In experiments on LaNbO4 (C2/c), a = 7.358, b = 11.538, c = 5.213 Å (single crystal, single-crystal X-ray diffraction, on the paper's own axes). In experiments on unstrained LaNbO4 (monoclinic, C2/c), the density is 5.906 g/cm³ (powder, X-ray density, XRD unit cell). Within DFT-r2SCAN, monoclinic lanthanum orthoniobate (+1.6% [001] uniaxial strain) is found to have a lattice parameter along the a axis of 7.520 Å, a b of 11.60 Å, a lattice constant c of 5.325 Å, a crystal density of 5.802 g/cm³, an average nearest-neighbor distance ⟨dNN⟩ of 1.972 Å and a smallest first-neighbour distance of niobium of 1.856 Å.
SiGe4C (P3m1) was studied in DFT-r2SCAN, where its lattice parameter along the a axis equals 3.749 Å, its lattice constant c equals 9.234 Å, its crystal density equals 4.885 g/cm³, its average nearest-neighbor distance ⟨dNN⟩ equals 2.208 Å, its smallest first-neighbour distance of silicon equals 2.331 Å and its longest Si–neighbour distance in the first coordination sphere equals 2.407 Å.
Within DFT-PBEsol, BaSi₃In (Fmm2) is found to have a lattice parameter along the a axis of 6.735 Å, a b of 6.809 Å, a lattice constant c of 9.780 Å, a crystal density of 4.982 g/cm³, an average nearest-neighbor distance ⟨dNN⟩ of 2.746 Å and a mean bond length at the Si site for 4-fold coordination of 2.608 Å.
Within DFT-PBEsol, LiCl2 (P-1) is found to have a lattice parameter along the a axis of 4.055 Å, a b of 4.120 Å, a lattice constant c of 9.320 Å, a crystal density of 1.907 g/cm³ and an average nearest-neighbor distance ⟨dNN⟩ of 2.266 Å.
In the lab, Pt3Co (Pm-3m) shows a = 3.831 Å (Cu3Au (L1_2) type, ordered at 700 C). Within DFT-r2SCAN, L12-ordered Pt₃Co is found to have a lattice parameter along the a axis of 3.870 Å, a crystal density of 18.45 g/cm³, an average nearest-neighbor distance ⟨dNN⟩ of 2.737 Å and a mean bond length at the Pt site for 12-fold coordination of 2.737 Å.
Within DFT-r2SCAN, Pt₅Pd (Cmmm) is found to have a lattice parameter along the a axis of 3.934 Å, a b of 11.80 Å, a lattice constant c of 3.930 Å, a crystal density of 19.69 g/cm³, an average nearest-neighbor distance ⟨dNN⟩ of 2.768 Å and a smallest first-neighbour distance of platinum of 2.766 Å.
Within DFT-r2SCAN, ordered Ta₀.₅Nb₀.₅As₂ (Cm) (+1.5% [001] uniaxial strain) is found to have a lattice parameter along the a axis of 9.381 Å, a b of 3.409 Å, a lattice constant c of 7.935 Å, a crystal density of 8.675 g/cm³, an average nearest-neighbor distance ⟨dNN⟩ of 2.607 Å and a smallest first-neighbour distance of tantalum of 2.667 Å.
Measurements on unstrained Pd2Ge (Fe2P type, P-62m) find a = 6.712, c = 3.408 Å and a density of 10.69 g/cm³ (X-ray density). hexagonal Pd₂Ge (+2% equibiaxial strain in (0001)) was studied in DFT-r2SCAN, where its lattice parameter along the a axis equals 6.816 Å, its lattice constant c equals 3.379 Å, its crystal density equals 10.46 g/cm³, its average nearest-neighbor distance ⟨dNN⟩ equals 2.554 Å, its smallest first-neighbour distance of germanium equals 2.505 Å and its longest Ge–neighbour distance in the first coordination sphere equals 2.702 Å.
ordered In₀.₂Ga₀.₂Al₀.₆As (Imm2) was studied in DFT-r2SCAN, where its lattice parameter along the a axis equals 4.069 Å, its b equals 4.073 Å, its lattice constant c equals 28.83 Å, its crystal density equals 4.449 g/cm³ and its average nearest-neighbor distance ⟨dNN⟩ equals 2.478 Å.
In the lab, RuIn3 (P42/mnm) shows a = 7.003, c = 7.247 Å (diffraction). RuIn3 (P42/mnm) was studied in DFT-r2SCAN, where its lattice parameter along the a axis equals 7.022 Å, its lattice constant c equals 7.298 Å, its crystal density equals 8.224 g/cm³ and its average nearest-neighbor distance ⟨dNN⟩ equals 2.669 Å.
Within DFT-r2SCAN, CaMgO2 (Pmmn) is found to have a lattice parameter along the a axis of 3.148 Å, a b of 4.599 Å, a lattice constant c of 6.398 Å, a crystal density of 3.456 g/cm³, an average nearest-neighbor distance ⟨dNN⟩ of 2.174 Å and a mean bond length at the Ca site for 6-fold coordination of 2.333 Å.
Within DFT-PBEsol, ordered ZnSn₀.₅Si₀.₅N₂ (I4̄) is found to have a lattice parameter along the a axis of 4.576 Å, a lattice constant c of 8.944 Å, a crystal density of 5.914 g/cm³ and an average nearest-neighbor distance ⟨dNN⟩ of 1.867 Å.
ordered GaMo₀.₅W₀.₅O₄F (P4̄m2) was studied in DFT-HSE06, where its lattice parameter along the a axis equals 6.771 Å, its lattice constant c equals 4.033 Å, its crystal density equals 5.256 g/cm³, its average nearest-neighbor distance ⟨dNN⟩ equals 1.806 Å, its smallest first-neighbour distance of fluorine equals 1.934 Å and its longest F–neighbour distance in the first coordination sphere equals 2.099 Å.
ordered CdSe₀.₆Te₀.₄ (R3m) was studied in DFT-r2SCAN, where its lattice parameter along the a axis equals 4.458 Å, its lattice constant c equals 54.59 Å, its crystal density equals 5.589 g/cm³ and its average nearest-neighbor distance ⟨dNN⟩ equals 2.690 Å.
Ba₃Ti₂O₇ (Fmm2) was studied in DFT-r2SCAN, where its lattice parameter along the a axis equals 5.695 Å, its b equals 21.24 Å, its lattice constant c equals 5.712 Å, its crystal density equals 5.957 g/cm³, its average nearest-neighbor distance ⟨dNN⟩ equals 2.123 Å and its smallest first-neighbour distance of barium equals 2.738 Å.
Mg2CdZnTe4 (P-4m2) (+2% biaxial strain in the (110) plane) was studied in DFT-r2SCAN, where its lattice parameter along the a axis equals 4.508 Å, its lattice constant c equals 13.10 Å, its crystal density equals 4.600 g/cm³, its average nearest-neighbor distance ⟨dNN⟩ equals 2.768 Å, its smallest first-neighbour distance of magnesium equals 2.800 Å and its longest Mg–neighbour distance in the first coordination sphere equals 2.808 Å.